| Crystal | Symmetry | Case | experimental value | Functional | Remark | Result |
|---|---|---|---|---|---|---|
| TaWMoN3 | R3 | - | - | MS-PBEl | - | electronic density of states near the Fermi level (within about 0.2 eV) 0.473 states/eV per atom |
| LiS8 | P-1, no. 2 | P = 4.5 GPa | - | rVV10 | - | electronic density of states near the Fermi level (within about 0.2 eV) 0.246 states/eV per atom |
| Na2Rh | Fm-3m, no. 225 | P = 2 GPa | - | r2SCAN | doubtful: the run may have ended in a false, metastable or unconverged electronic or spin state | electronic density of states near the Fermi level (within about 0.2 eV) 1.586 states/eV per atom; average electron speed at the Fermi level 1.478 10⁵ m/s; spin polarisation of the electronic states near the Fermi level -70.44 %; largest atomic spin magnetic moment 0.645 μ_B |
| Sc2SbSe | P4/mmm | - | - | HSE06 | - | electronic density of states near the Fermi level (within about 0.2 eV) 0.367 states/eV per atom; average electron speed at the Fermi level 6.724 10⁵ m/s |
| Ti2Pd2Cu2InAl | P-4m2, no. 115 | - | - | BEEF-vdW | - | electronic density of states near the Fermi level (within about 0.2 eV) 0.549 states/eV per atom |
| Au2Cu2SnSb | I4mm, no. 107 | (001) biaxial strain, ε = +1% | - | r2SCAN-L | - | electronic density of states near the Fermi level (within about 0.2 eV) 0.295 states/eV per atom |
| ScPt5P | P4/mmm, no. 123 | - | - | r2SCAN+rVV10 | - | electronic density of states near the Fermi level (within about 0.2 eV) 0.192 states/eV per atom |
| NbPd4 | I4/m, no. 87 | - | - | optB86b-vdW | - | electronic density of states near the Fermi level (within about 0.2 eV) 0.779 states/eV per atom |
| Sr2Au2ZnSi5 | Amm2, no. 38 | uniaxial strain ε = +0.5% along [100] | - | mBEEF | - | electronic density of states near the Fermi level (within about 0.2 eV) 0.360 states/eV per atom; energy difference ΔE with respect to the unstrained lattice 0.091 meV atom⁻¹; σ (uniaxial, tension positive) 0.391 GPa |
| L12 FePt3 | Pm-3m | - | ordered moment 3.3 μB (Cu3Au type, for Fe, 0 K, saturation moment) | MVS | not the ground state | electronic density of states near the Fermi level (within about 0.2 eV) 0.589 states/eV per atom; average electron speed at the Fermi level 4.581 10⁵ m/s; spin polarisation of the electronic states near the Fermi level -54.50 %; largest atomic spin magnetic moment 3.516 μ_B |
| Sr2BaAl | P4mm, no. 99 | at the lattice parameters of Sr2CaAl | - | r2SCAN | - | electronic density of states near the Fermi level (within about 0.2 eV) 0.789 states/eV per atom; average electron speed at the Fermi level 2.922 10⁵ m/s |
| W5Mo4 | I4/mmm, no. 139 | P = 10 GPa | - | r2SCAN+SOC | - | electronic density of states near the Fermi level (within about 0.2 eV) 0.433 states/eV per atom |
| Ta3PtB4 | Pmmm, no. 47 | - | - | PBEsol | - | electronic density of states near the Fermi level (within about 0.2 eV) 0.393 states/eV per atom; Hill-averaged shear modulus G_H 156.1 GPa; Young's modulus (Voigt–Reuss–Hill average) 399.4 GPa; VRH Poisson's ratio 0.280; polycrystalline longitudinal elastic wave velocity v_l 5.845 km/s; S-wave velocity of the polycrystalline material 3.233 km/s |
| ordered Be2Ge0.5Sn0.5 | R-3m, no. 166 | - | - | HSE06 | - | electronic density of states near the Fermi level (within about 0.2 eV) 0.111 states/eV per atom |
| ThCr2Si2-type LaCo2P2 | - | P = 6 GPa | LaCo2P2 (I4/mmm) at ambient pressure: ordered moment 0.46 μB (single crystal, for Co, 2 K, spontaneous magnetisation per Co) | MN15-L | - | electronic density of states near the Fermi level (within about 0.2 eV) 0.445 states/eV per atom; spin polarisation of the electronic states near the Fermi level 6.86 %; largest atomic spin magnetic moment 1.012 μ_B |
| MgYZr2C | P4/mmm | - | - | PBEsol | - | electronic density of states near the Fermi level (within about 0.2 eV) 0.740 states/eV per atom; Hill-averaged shear modulus G_H 73.21 GPa; Young's modulus (Voigt–Reuss–Hill average) 178.0 GPa; second-order elastic constant C11 232.3 GPa; second-order elastic constant C12 59.66 GPa; second-order elastic constant C13 38.16 GPa |